## Na2LiSbO4 in P-6m2, +1% biaxial strain in the (0001) plane, other dimensions held
GGA-PBEsol results
mean distance to the nearest neighbour: 2.078 Å
shortest distance from Sb to its first shell of neighbours: 1.873 Å
longest distance from Sb to its first shell of neighbours: 2.100 Å

## TaMoN2 in P-6m2, at 6 GPa
GGA-PBEsol results
volume: 10.1 Å³/atom

## ScCl3, sheet
r²SCAN results
theoretical smallest direct gap: 4.426 eV

## MoSeTe, sheet
GGA-PBEsol results
energy of formation: -0.30 eV/atom

## LiAgIn2Te4 in I-4
GGA-PBEsol results
energy of formation: -0.39 eV/atom

## MnPtNi in P3m1
GGA-PBEsol results
remark: not the ground state
resistivity times mean free path, ρλ (mean over directions): 6.609 10⁻¹⁶ Ω m²
resistivity times mean free path, ρλ (in the basal plane): 5.797 10⁻¹⁶ Ω m²
resistivity times mean free path, ρλ (along c): 9.183 10⁻¹⁶ Ω m²

## Zr3Si3N8 in R-3m, using the Ge3Si3N8 cell parameters
GGA-PBE results
mean distance to the nearest neighbour: 1.873 Å
mean distance from the Zr site to its first shell of neighbours: 1.992 Å

## TaHfS2Se2 in P3m1
DFT-LDA results
density of states within about 0.2 eV of the Fermi level: 0.466 states/eV per atom

## PtNiCu in P3m1
MACE-MPA-0 (machine-learned potential) results
energy of formation: -0.03 eV/atom

## CdBe5Sb4 in P-42m
GGA-PBEsol results
volume: 20.6 Å³/atom

## cassiterite (SnO2), at 8 GPa
GGA-PBE results
theoretical smallest direct gap: 0.485 eV
expt.: SnO2 (P42/mnm) at ambient pressure: band gap = 3.5 eV (approximate)

## B2 RuAl
LAK results
volume: 13.6 Å³/atom
expt.: volume = 13.39 Å³/atom (diffraction)